Simulation summary

| Compound | Space group | Case | measured | Theory | Result |
|---|---|---|---|---|---|
| AlBN2 | Cmm2 | - | - | r²SCAN+rVV10 | atomic volume 11.6 Å^3/atom |
| Mn2SeO4F2 | C2/c | - | - | DFT-r2SCAN | maximum spin magnetic moment on a single atom 4.600 μ_B |
| rutile HfO₂ | - | - | HfO2 (P21/c): volume = 11.53 Å³/atom (diffraction) | DFT (LDA) | atomic volume 12.1 Å^3/atom |
| C₃N₅Zr₈ | C2/m | C2/m order with 46% unlike pairs | - | r²SCAN+rVV10 | heat of formation -1.72 eV atom⁻¹ |